Simulation summary

Zr2V3Ir (R-3m); r²SCAN (remark: without LO-TO splitting); highest optical phonon frequency at Γ 343 cm⁻¹
LaTaO4 (I41/a), +2.4% biaxial strain in the (001) plane; HSE06 (remark: without LO-TO splitting); highest optical phonon frequency at Γ 829 cm⁻¹; vs observed: unstrained LaTaO4 (P21/c): highest zone-centre phonon 832 cm⁻¹ (polycrystal, 97.5% dense, infrared reflectivity fit)
RuSi2 (I4/mcm); HSE06; calculated VBM–CBM gap 0.00 eV
Sn3Si4C3 (Cm); PBEsol; electronic DOS in a window of about ±0.4 eV centered on the Fermi energy 0.189 states/eV per atom